Crystal; Symmetry; System; Method; Remark; Result; experimental value
W7Re; P-4m2; -; GGA-PBEsol; doubtful; density of states within about 0.2 eV of the Fermi level 0.538 states/eV per atom; -
ordered Sn0.25Ge0.75; I-42d; -; WC; doubtful: it includes the strain energy of another functional's geometry; energy relative to the P-4m2 order -16.29 meV/atom; -
HfSnSi2O8; I-4m2; -; SevenNet-0+D3(BJ) (machine-learned potential); -; bulk modulus 210 GPa; -
cadmium dichloride (CdCl2); R-3m; +0.75% isotropic strain within the (0001) plane; LDA; without LO-TO splitting; highest zone-center phonon 232 cm⁻¹; -
MoSTe; -; 2D sheet, both in-plane lattice constants changed by -1%; GGA-PBE; -; "energy relative to the unstrained cell 2.945 meV/atom; mean in-plane stress, positive in tension -1.346 N/m"; -
TaMoO4; I41md; -; PET-OMat-S (machine-learned potential); "doubtful: it relaxed to a cell whose proportions differ from the given one's by over 8%; without LO-TO splitting"; highest zone-center phonon 797 cm⁻¹; -
Ga4Al3As7; R3m; -; PET-OMat-S (machine-learned potential); -; elastic Debye temperature 341.9 K; -
Sr2TiNbO6; P4/mmm; -; rSCAN; -; volume 12.7 Å³ per atom; -
CaLaInO4; I4mm; -; GGA-PBE; -; volume 15.2 Å³ per atom; -
Ga2AlSbAs2; P3m1; -; LDA; -; "shear modulus (Hill average) 37.53 GPa; Young's modulus (Hill average) 94.37 GPa; elastic constant C11 118.1 GPa; elastic constant C12 40.60 GPa; elastic constant C13 32.97 GPa; elastic constant C33 134.7 GPa"; -
Ca2SrSnF8; P4mm; -; PBE+D3(BJ); -; volume 15.5 Å³ per atom; -
hexagonal-diamond Ge; P63/mmc; -; GGA-PBEsol; -; bulk modulus 66 GPa; Ge (diamond structure, Fd-3m): bulk modulus = 77 GPa (single crystal)
full-Heusler Ni2MnSn; -; +0.8% isotropic strain within the (111) plane; GGA-PBEsol; -; "lattice constant a 5.981 Å; density 9.036 g/cm³; mean distance to the nearest neighbour 2.563 Å; shortest distance from Sn to its first shell of neighbours 2.575 Å; longest distance from Sn to its first shell of neighbours 2.595 Å; strain normal to the (111) plane -0.524 %"; unstrained Ni2MnSn (D0_3, Fm-3m): a = 6.059 Å
K6CTe; P-6m2; -; PBE+D3; doubtful: it includes the strain energy of another functional's geometry; formation energy 0.24 eV per atom; -
beta-disodium disulfide; P63/mmc; +1% [0001] uniaxial strain, lateral dimensions fixed; GGA-PBE; doubtful; static dielectric constant 8.3; -
copper aluminum dioxide (CuAlO2); R3m; -; SevenNet-0 (machine-learned potential); -; elastic constant C44 27.52 GPa; -
HfGeTe4; Cmc21; -; r²SCAN; -; hole mass (harmonic mean over directions) 0.376 m_e; -
sodium chromium oxide (NaCrO2); C2/m; -; LDA; -; largest spin moment on one atom 2.571 μB; -
Ga5PAs4; I-4; -1.5% biaxial strain in the (001) plane; GGA-PBE; -; "energy relative to the unstrained cell 3.767 meV/atom; mean in-plane stress, positive in tension -1.762 GPa"; -
ScTaO4; Pbcn; -; LDA; -; calculated band gap 2.89 eV; -
CoCu; P-6m2; +1.6% biaxial strain in (10-10), no Poisson relaxation; GGA-PBE; -; magnetic moment 0.80 μB per atom; -
ordered SrHf0.5Ti0.5O3; Amm2; uniaxial strain ε = +2.4% along [100]; GGA-PBEsol; -; electron effective mass 2.13 electron masses; -
hexagonal diyttrium dioxide sulfide; -; +2% isotropic strain within the (11-20) plane; HSE03; -; calculated band gap 3.71 eV; unstrained Y2O2S (P-3m1): band gap = 4.8 eV
TiTaC2; P2/m; -; GGA-PBE; -; density of states within about 0.4 eV of the Fermi level 0.292 states/eV per atom; -
aluminium arsenide (AlAs); P63mc; same cell size and shape as AlP; GGA-PBEsol; -; static dielectric constant 10.8; unstrained AlAs (zincblende, F-43m): static permittivity = 10.1 (300 K)
ZrTi2MoSi8; C222; -3.6% uniaxial strain along [001], other dimensions held; GGA-PBE; -; "density of states within about 0.4 eV of the Fermi level 0.351 states/eV per atom; energy relative to the unstrained cell 22.26 meV/atom; uniaxial stress, positive in tension -13.56 GPa"; -
Cu2O; Pn-3m; -0.75% uniaxial strain along [001]; GGA-PBE; -; volume 13.4 Å³ per atom; unstrained Cu2O (Pn-3m): volume = 12.96 Å³/atom (diffraction)
InAlO3; R32; -; GGA-PBE; -; calculated smallest direct gap 2.639 eV; -
TiCoAgAl; P4mm; -; GGA-PBE; -; volume 14.6 Å³ per atom; -
ordered GeHf0.5Ti0.5O3; Fm-3m; -; SevenNet-0 (machine-learned potential); -; formation energy -2.06 eV per atom; -
wurtzite MgO; P63mc; -2% biaxial strain in the (10-10) plane; rigid-ion Morse (force field); without LO-TO splitting; highest zone-center phonon 614 cm⁻¹; unstrained MgO (rocksalt, Fm-3m): highest zone-centre phonon = 401 cm⁻¹ (powder, IR absorption)
NiClI; R3m; under 2 GPa; r²SCAN; -; magnetic moment 0.67 μB per atom; -